{"compound": "tetragonal CuGaAl", "space_group": "P4/nmm", "method": "r2SCAN", "volumetric mass density [g/cc]": 5.644, "avg. NN distance rNN [Å]": 2.481, "a-axis lattice constant [Å]": 4.093, "c-axis length [Å]": 5.630, "min. NN distance for Cu [Å]": 2.475}
{"compound": "trigonal MgYIr2In2", "space_group": "P-3m1", "method": "r2SCAN", "volumetric mass density [g/cc]": 10.16, "avg. NN distance rNN [Å]": 2.807, "a-axis lattice constant [Å]": 4.610, "c-axis length [Å]": 6.456, "average distance from the In site to its 10 nearest neighbors [Å]": 2.956}
{"compound": "orthorhombic MgCuZn2", "space_group": "Cmmm", "method": "r2SCAN", "volumetric mass density [g/cc]": 6.244, "avg. NN distance rNN [Å]": 2.701, "a-axis lattice constant [Å]": 5.402, "unit-cell edge length b [Å]": 5.403, "c-axis length [Å]": 3.983, "average distance from the Cu site to its 12 nearest neighbors [Å]": 2.740}
{"compound": "monoclinic Cd3Sc3As3SeS2", "space_group": "Cm", "method": "r2SCAN", "volumetric mass density [g/cc]": 4.241, "avg. NN distance rNN [Å]": 2.561, "a-axis lattice constant [Å]": 7.395, "unit-cell edge length b [Å]": 12.81, "c-axis length [Å]": 7.365, "angle β between the conventional lattice vectors a and c [deg]": 109.5}
{"compound": "Ir3Pd3Ge2Si", "space_group": "P-6", "method": "r2SCAN", "volumetric mass density [g/cc]": 13.32, "avg. NN distance rNN [Å]": 2.456, "a-axis lattice constant [Å]": 6.351, "c-axis length [Å]": 3.816, "average distance from the Ir site to its 12 nearest neighbors [Å]": 2.763}
{"compound": "trigonal Li2SrCaBi2", "space_group": "P-3m1", "method": "HSE06", "volumetric mass density [g/cc]": 5.607, "avg. NN distance rNN [Å]": 3.005, "a-axis lattice constant [Å]": 4.851, "c-axis length [Å]": 8.133, "average distance from the Bi site to its 3 nearest neighbors [Å]": 2.818}
{"compound": "alpha-magnesium sulfate", "method": "r2SCAN", "volumetric mass density [g/cc]": 3.055, "avg. NN distance rNN [Å]": 1.558, "a-axis lattice constant [Å]": 5.171, "unit-cell edge length b [Å]": 7.875, "c-axis length [Å]": 6.426, "mean S–neighbor distance (4 nearest neighbors) [Å]": 1.473, "experiment": "density = 2.93 g/cm³, a = 5.169, b = 7.868, c = 6.467 Å (4 K, diffraction, on the paper's own axes)"}
{"compound": "trigonal PbCdS2", "space_group": "P3m1", "method": "r2SCAN+rVV10", "volumetric mass density [g/cc]": 6.355, "avg. NN distance rNN [Å]": 2.638, "a-axis lattice constant [Å]": 3.996, "c-axis length [Å]": 14.50, "first-shell ⟨d⟩ at the S site [Å]": 2.725}